[PBE] tetragonal Fe2As(100) (space group P4/nmm), film thickness 3.7 Å: theoretical bandgap energy = 0.00 eV; vs measured: bulk Fe2As (P4/nmm): band gap = 0 eV (metallic, no gap)
[PBE+D3(BJ)] ordered MoS1.5Se0.5 (space group P2/m): avg. interlayer spacing = 6.133 Å
[PBEsol] Hf1 O2(100) (space group Pca21), film thickness 5.2 Å: EA = 3.37 eV; vs measured: Hf1 O2 (phase not stated): electron affinity = 2.5 eV
[r2SCAN] NiO (space group R-3m), neutral F interstitial, 28-atom cell: total magnetization of the cell = 1 Bohr magnetons, largest local spin magnetic moment μ_spin = 1.570 Bohr magnetons